C24H16S2 (P21/c): calculated and measured properties

Volume: expt.: 10.14 Å³/atom (293 K, diffraction) | calculated: rVV10 9.613 Å³/atom; HSE06+D3 9.928 Å³/atom; PET-MAD-S 1.6+D3(BJ) (machine-learned potential) 9.711 Å³/atom; r2SCAN+D3(BJ)-ATM 9.728 Å³/atom